First-principles data

orthorhombic Pt₂NiCu₉ [Cmmm]
functional: DFT-PBEsol
cell volume per atom: 12 Å^3/atom

Zn2SiO4-V [Imma], -1.5% biaxial strain in the (001) plane
functional: DFT-PBEsol
cell volume per atom: 10 Å^3/atom
experiment: unstrained Zn2SiO4 (Imma): volume = 9.90 Å³/atom (diffraction)

orthorhombic CdZn₂STe₂ [C222], +2% biaxial strain in the (001) plane
functional: DFT (LDA)
cell volume per atom: 24 Å^3/atom

GeFe2O4 [Fd-3m], -2% biaxial strain in the (111) plane
functional: DFT-PBEsol
cell volume per atom: 10 Å^3/atom
experiment: unstrained GeFe2O4 (Fd-3m): volume = 10.63 Å³/atom (diffraction)

C4H9P7 [P21/m]
functional: HSE06+D3(BJ)
cell volume per atom: 13 Å^3/atom

rhombohedral Be₃CdHg₃S₇ [R3m], +0.5% uniaxial strain along [0001]
functional: SevenNet-0 (machine-learned potential)
cell volume per atom: 21 Å^3/atom

rhombohedral MgBi₂Te₄ [R-3m]
functional: optPBE-vdW
cell volume per atom: 34 Å^3/atom

hexagonal RuN₃O₃I [P6₃mc]
functional: HSE06+D3
cell volume per atom: 21 Å^3/atom